[r2SCAN50] BrCdSb (P21/m): calculated smallest direct gap = 3.464 eV
[r2SCAN] Li7O6Ta (R3), -2.4% uniaxial strain along [0001]: mean transverse strain = 0.717 %
[r2SCAN+rVV10] 1T-MnSe2 (P-3m1): lowest optical phonon at the zone centre (negative if imaginary) = 139.8 cm⁻¹
[SevenNet-0 (machine-learned potential)] B20 GeRu (P213), +1% uniaxial strain along [110] (remark: without LO-TO splitting): top optical phonon = 224 cm⁻¹
[HSE06] I4InNaRb2 (P2/m): calculated band gap = 3.46 eV
[HSE06] La2Zn3 (P-3m1) (remark: doubtful: it includes the strain energy of another functional's geometry): energy of formation = -0.19 eV per atom
[mBEEF] Al3AsBP3 (Pmm2): energy of formation = -0.49 eV per atom
[PET-OMAD-S (machine-learned potential)] dolomite (C2CaMgO6), +1.5% uniaxial strain along [0001]: volume = 10.7 Å³ per atom [experimental value: unstrained C2CaMgO6 (R-3): volume = 10.67 Å³/atom (297 K, diffraction)]
[HSE06+D3] Mg2VI6 (P-31m): net moment = 0.33 μB per atom
[HSEsol] Al5As2BiP2 (R3m), -1.5% biaxial strain in the (0001) plane: calculated band gap = 0.00 eV
[PET-OMat-S (machine-learned potential)] CaIrSn (P4/nmm): energy of formation = -0.55 eV per atom
[PBEsol] AlPt2SrTi (I-4m2): lowest optical phonon at the zone centre (negative if imaginary) = 103.2 cm⁻¹, resistivity from phonons at 300 K (in the basal plane) = 70.94 μΩ cm, resistivity from phonons at 300 K (along c) = 134.6 μΩ cm, electron-phonon coupling constant λ = 0.632, electrons' mean free path at 300 K = 2.201 nm
[PBEsol0] ordered Cd0.6Zn0.4Se0.4S0.4Te0.2 (Imm2): highest zone-centre vibration of the computed cell = 322.1 cm⁻¹, energy of mixing from Cd3Zn2Se4Te and Cd3Zn2S4Te in the Imm2 structure = -1.190 meV/atom
[r2SCAN] Cd2Hg4STe5 (P3m1): lattice constant a = 4.574 Å, lattice constant c = 22.36 Å, density = 6.957 g/cm³, mean distance to the nearest neighbour = 2.768 Å, shortest distance from S to its first shell of neighbours = 2.538 Å, longest distance from S to its first shell of neighbours = 2.711 Å
[PBEsol] ClLiNa2O (P4/mmm) (remark: doubtful): hole mass (harmonic mean over directions) = 2.808 m_e
[AM05] ordered CdBeS0.5Te1.5 (P3m1): mean electron mass = 0.16 electron masses
[r2SCAN] B2Fe (Pmmn), on the lattice of RuB2: density of states within about 0.2 eV of the Fermi level = 0.298 states/eV per atom
[HSE06] MgY2Ir2 (Immm), at 1.5 GPa (remark: without LO-TO splitting): top optical phonon = 338 cm⁻¹
[PET-OMAD-S+D3(BJ) (machine-learned potential)] Ba4C2CuLiO10 (I-42m), +0.75% uniaxial strain along [100]: energy relative to the unstrained cell = 0.316 meV/atom, uniaxial stress, positive in tension = 0.976 GPa
[PBEsol] ordered In0.8Ga0.2P0.2Sb0.8 (R3m): energy of formation = -0.07 eV per atom
[r2SCAN] Cd6Se5Te (Cm): energy of formation = -0.72 eV per atom
[LDA] Ge4PbSi (Cc): density of states within about 0.4 eV of the Fermi level = 0.076 states/eV per atom
[GW (G0W0 from PBEsol)] BGaInP3 (P3m1): calculated smallest direct gap = 0.721 eV
[r2SCAN] SrMgAg (P4/nmm), on the lattice of SrMgZn: resistivity at 300 K = 13.8 μΩ cm